C5H6LiN3O3 [P2_1/c, monoclinic] / r2SCAN+rVV10 / volume: 9 Å³ per atom
Sc4In3Si [Pmm2] / r²SCAN / volume: 23 Å³ per atom
Cu3Sr2O2Se2 [I4/mmm, tetragonal] / r²SCAN / volume: 17 Å³ per atom
NiCl2·6H2O [C2/m] / r2SCAN+U+rVV10 / volume: 9 Å³ per atom [experiment: volume = 9.51 Å³/atom (100 K, diffraction)]